crystal, space group, method, remark, result, observed
MnNbTe4, "P2/m, no. 10", r2SCAN+rVV10, -, average QTAIM atomic volume of Mn 12.6 Å^3; average QTAIM atomic volume of Nb 15.7 Å^3; average QTAIM atomic volume of Te 34.5 Å^3, -
CeHg2F8, I-42m, r2SCAN shifted to the HSE06 gap, -, refractive index extrapolated to infinite wavelength 1.73; ε_inf 3.00; refractive index n (λ = 589 nm) 1.78; zero-frequency electronic birefringence Δn(0) 0.002; birefringence value (Δn) at λ = 589 nm 0.002; Abbe number (νd) 19, -
La2Rh3Sn4Zn, "P-4m2, no. 115", r2SCAN meta-GGA, -, zinc 3d occupation number per atom 9.9; EF-referenced center of mass of the occupied Zn 3d partial DOS -7.60 eV; tin 5s occupation number per atom 1.4; EF-referenced center of mass of the occupied Sn 5s partial DOS -7.76 eV; tin 5p occupation number per atom 2.8; EF-referenced center of mass of the occupied Sn 5p partial DOS -2.87 eV, -
ScCo2Ga, Fm-3m, r2SCAN meta-GGA, "metallic, and in good metals electrons carry most of the heat", K/G 1.36; longitudinal wave velocity 5.38 km s⁻¹; transverse wave speed cT 3.28 km s⁻¹; average sound velocity 3.63 km s⁻¹; Debye characteristic temperature 456 K; minimal lattice thermal conductivity (k_min) 1.2 W/(m K), -
Ca2FeWO6, P-1, r2SCAN+U, -, absolute value of the spin moment μS at the Fe site (SOC included) 3.42 Bohr magnetons, -
C10H8Cl2Cu2N2, P-1, HSE06 hybrid DFT, -, calculated lowest direct bandgap 2.56 eV; calculated Eg^SOC 2.52 eV, -
PPd6SnSr2, "R-3m, no. 166", r2SCAN meta-GGA, -, atomic volume 21 Å3/atom, -
AuPt2Rh, "R-3m, no. 166", r2SCAN meta-GGA, -, average QTAIM atomic volume of Rh 13.9 Å^3; average QTAIM atomic volume of Pt 16.1 Å^3; average QTAIM atomic volume of Au 16.1 Å^3, -
AlMoTi6, "R-3m, no. 166", r2SCAN meta-GGA, -, Ti-3d N(EF) per eV per Ti atom 0.89; Mo-4d N(EF) per eV per Mo atom 0.61; Al-3p N(EF) per eV per Al atom 0.40, -
Ce2Se6Tl, "Immm, no. 71", r2SCAN+rVV10, -, local magnetic moment on Ce 0.57 Bohr magnetons, -
LiYbBi, Pnma, HSE06 hybrid DFT, -, calculated band gap 0.4 eV, -
ZnSiAs2, R3m, r2SCAN meta-GGA, -, "plasma frequency 1.13 eV; root-mean-square Fermi velocity 3.31 ×10⁵ m/s; resistivity–mean free path product (ρλ) 136 ×10⁻¹⁶ Ω m²; ωp,min 0.81 eV; largest principal value of ωp 1.26 eV; figure of merit ρλ along the optimal transport axis 114 ×10⁻¹⁶ Ω m²", -
BaMnSb2, I4/mmm, r2SCAN+rVV10, -, largest magnetic moment from the spin density integrated over an atomic sphere 4.16 Bohr magnetons, "ordered moment = 3.95 μB (for Mn, at 4 K, by neutron diffraction, on a single crystal)"
BaGaIn4, "Cmcm, no. 63", r2SCAN meta-GGA, -, perceptual lightness L* 87; CIE a* 1; yellowness (b*) 1; CIELAB chroma 2, -
Bi2In6Pt, "P-62m, no. 189", r2SCAN+rVV10, -, ε1 at 633 nm -18; imaginary relative permittivity (2nk) at 633 nm 31, -
LaCrFe11, Imm2, r2SCAN meta-GGA, -, iron 3d occupation number per atom 6.7; EF-referenced center of mass of the occupied Fe 3d partial DOS -2.63 eV, -
BaIn6Ir4, "I-42m, no. 121", r2SCAN meta-GGA, -, electronic density of states N(EF) with SO coupling 0.72 per eV per atom, -
AuNi4Ti, "F-43m, no. 216", r2SCAN meta-GGA, -, G-modulus 97.7 GPa; modulus of elasticity 254 GPa; Poisson's ratio 0.30; mass density 10.8 g/cm^3; B 210 GPa; universal anisotropy 0.06, -
Ag2Ca3Zn4, "C2/m, no. 12", r2SCAN meta-GGA, -, average QTAIM atomic volume of Ca 14.7 Å^3; average QTAIM atomic volume of Ag 29.6 Å^3; average QTAIM atomic volume of Zn 24.2 Å^3, -
IrMnZn2, "Fm-3m, no. 225", r2SCAN meta-GGA, -, plasma frequency 4.74 eV; root-mean-square Fermi velocity 6.84 ×10⁵ m/s; resistivity–mean free path product (ρλ) 15.4 ×10⁻¹⁶ Ω m², -
Pt3Ag5, C2/m, r2SCAN meta-GGA, -, shortest Pt–Pt distance 2.76 Å; shortest Ag–Ag distance 2.80 Å, -
Na3Ce2ThS6, C2/m, r2SCAN meta-GGA, -, sulfur 3p occupation number per atom 4.8; EF-referenced center of mass of the occupied S 3p partial DOS -4.28 eV, -
Al2Ba3Sb4, "C2/m, no. 12", r2SCAN+rVV10, -, perceptual lightness L* 69; CIE a* 1; yellowness (b*) -2; CIELAB chroma 3, -
Cr2O4Si, "Fddd, no. 70", r2SCAN+U, -, average electron effective mass 1.90 m_e, -